[r2SCAN] Cu4Se3S [P-43m]: ħω_p (minimum over directions) = 4.90 eV, max. eigenvalue of the ω_p tensor = 4.90 eV, r.m.s. velocity on the Fermi surface = 4.73 10⁵ m/s, resistivity–mean free path product = 10.8 10⁻¹⁶ Ω m², minimum ρλ over the transport axes = 10.8 10⁻¹⁶ Ω m², product of bulk resistivity and mean free path along the least favourable axis = 10.8 10⁻¹⁶ Ω m²
[PBEsol] GaCaGe [P6_3/mmc]: net spin moment = 0.00 Bohr magnetons per atom
[r2SCAN+D3] SbBr3 [R3c]: conduction-band effective mass = 0.85 m₀
[HSE06+D3] Cd3IBr5 [Pmn21]: calculated E_g^dir = 2.75 eV, ρ_calc = 5.45 g/cc, energy relative to the most stable decomposition products = 26 meV per atom
[r2SCAN] K2Si4O9 [C2] (remark: without LO-TO splitting): highest optical phonon frequency at Γ = 1237 cm-1 [measured: K2Si4O9 (P-1): highest zone-centre phonon = 1154 cm⁻¹ (powder, micro-Raman)]
[r2SCAN+D4 with independent particles and HSE06's gap] 2H-MoTe2 [P63/mmc]: spread of the absorption onset energy E_onset between polarisations = 0.46 eV
[r2SCAN] WScC2 [R-3m]: ρ_calc = 9.46 g/cc, energy relative to the most stable decomposition products = -18 meV per atom, crystal binding energy relative to isolated atoms = 7.28 eV per atom, total DOS at the Fermi energy = 0.40 per eV per atom
[r2SCAN] SnLi [Pmma]: energy relative to the most stable decomposition products = 16 meV per atom, total DOS at the Fermi energy = 0.26 per eV per atom
[PBE] SnRh2Ca [Fm-3m]: ρ_calc = 8.45 g/cc, energy relative to the most stable decomposition products = -22 meV per atom, crystal binding energy relative to isolated atoms = 4.66 eV per atom, total DOS at the Fermi energy = 0.38 per eV per atom
[r2SCAN+rVV10] NbNaS2 [R3m]: conduction-band effective mass = 0.64 m₀
[r2SCAN] NaCa3Cd4 [P4/mmm]: volume per atom = 27.2 Å³ per atom
[r2SCAN] MoNbKO6 [Cc]: ρ_calc = 3.70 g/cc, energy relative to the most stable decomposition products = 10 meV per atom, crystal binding energy relative to isolated atoms = 5.82 eV per atom
[r2SCAN] Zr4CN3 [R-3m]: solar absorptance α_s (flat surface) = 25 %, localised surface plasmon Q factor (−ε_1/ε_2) for 800 nm light = 6.29, spectral reflectance at 800 nm = 94 %, T_vis (daylight, 10 nm thick film) = 77 %, reflectance difference between polarizations at 800 nm = 3 points, intermediate principal plasma energy normalized to the largest = 1
[r2SCAN] Rb5TlS4 [P-42m]: ΔH_f = -0.83 eV per atom
[r2SCAN] Hf9Ca4Li2N14 [P-3m1]: ΔH_f = -1.77 eV per atom
[r2SCAN] Na3Sm2B3O9 [Cm] (remark: 4f moments left out): net spin moment = 0.00 Bohr magnetons per atom
[r2SCAN, from the optical spectrum] NiLiSb [F-43m]: plasma frequency of the Drude term = 6.79 eV
[r2SCAN+rVV10] AgCuO2 [C2/m]: width of the energy window where the principal components of Re ε differ in sign = 0.00 eV, chroma C* = 5, L* = 63, CIELAB a* = 4, b* component in CIE L*a*b* color space = -3, solar absorptance α_s (flat surface) = 60 %
[r2SCAN] ZnTl4B4O9 [C2]: calculated VBM–CBM gap = 1.63 eV
[r2SCAN] Ag2Sr [Imma]: bulk resistivity at room temperature = 10.2 μΩ·cm
[r2SCAN+rVV10] GaGeTe3 [R-3]: net spin moment = 0.00 Bohr magnetons per atom
[r2SCAN+rVV10] CaBeB [Pmma]: ΔH_f = 0.08 eV per atom
[rev-vdW-DF2] BaTe2 [I4/mcm]: ΔH_f = -1.24 eV per atom
[r2SCAN] FeNb2C [P6_3/mmc]: ρ_calc = 7.55 g/cc, energy relative to the most stable decomposition products = 250 meV per atom, crystal binding energy relative to isolated atoms = 6.48 eV per atom, total DOS at the Fermi energy = 0.55 per eV per atom